Calculated properties

formula	space group	system	method	remark	work function [eV]	expt.
ordered Hf$_{0.5}$Ti$_{0.5}$Si	-	(100) thin film, about 7 Å thick (on the ordered crystal's own axes), with Ta for the outermost Ti	r2SCAN+rVV10	-	4.01	-
MnP-type NiSi	Pnma	(100) surface, 5.1 Å film	r2SCAN meta-GGA	-	4.95	NiSi (Pnma): work function 4.84 eV (approximate value)
(010)-oriented PdPtSi$_2$ surface	Pmn2$_1$	16.6 Å film	DFT-LDA	-	5.14	-
ZrTe2	P-3m1	sheet, 5 layers	DFT-LDA	-	5.10	-
(11-20)-oriented FePd surface	R-3m	6.8 Å film	DFT (PBE)	-	4.40	-
(10-10)-oriented delta-SnAu surface	-	15.3 Å film	DFT (PBE)	-	4.15	-
(111)-oriented dirhodium phosphide surface	Fm-3m	9.5 Å film	DFT (PBE)	-	4.52	-
(10-11)-oriented AlCu$_4$ surface	R-3m	4.5 Å film	r2SCAN meta-GGA	-	4.37	-
GeSSe	P3m1	sheet, 2 layers	PBE+D3	doubtful	5.97	-
(010)-oriented PtHfSi surface	Pnma	7.8 Å film	DFT (PBE)	-	4.52	-
(110)-oriented copper(II) telluride surface	Fm-3m	5.7 Å film	DFT (PBEsol)	-	4.72	-
(11-20)-oriented IrRu surface	R-3m	6.7 Å film	rev-vdW-DF2	-	4.78	-
(10-10)-oriented molybdenum monophosphide surface	P6$_3$/mmc	11.1 Å film	PW91	-	4.80	-
HgNa	-	(001) thin film, about 8 Å thick, with Ga for the outermost Hg	DFT-LDA	-	3.46	-
gadolinium monoantimonide	-	(001) thin film, about 9 Å thick, with Lu for the outermost Gd	DFT (PBEsol)	-	4.23	-
(11-20)-oriented yttrium hypocarbide electride surface	R-3m	3.6 Å film	r2SCAN meta-GGA	-	2.64	Y2C (R-3m): work function 2.9 eV (polycrystal, photoelectron spectroscopy)
(110)-oriented Cu$_3$Ni$_2$Co surface	Pmmm	4.1 Å film	DFT (PBEsol)	-	5.02	-
(100)-oriented RuTiO$_4$ surface	P-42$_1$m	4.7 Å film	DFT-LDA	-	6.35	-
(001)-oriented platinum surface	-	21.8 Å film	DFT (PBE)	-	5.65	Pt (Fm-3m): work function 5.32 eV (Richardson plot, thermionic emission)
(11-20)-oriented TiP-type HfAs surface	P6$_3$/mmc	3.8 Å film	DFT (PBEsol)	-	4.65	-
NaAlGe	P4/nmm	(100) surface, 6.2 Å film	r2SCAN meta-GGA	-	3.74	-
W2GeSi	P-6m2	(11-20) surface, 7.8 Å film	DFT (PBE)	-	4.40	-
Hf3ZrS2Se4Te2	-	sheet	DFT (PBEsol)	doubtful	5.03	-
(10-11)-oriented indium metal surface	R-3m	8.6 Å film	RPBE	-	3.76	In (phase not stated): work function 4.12 eV (polycrystal or average over low-index faces)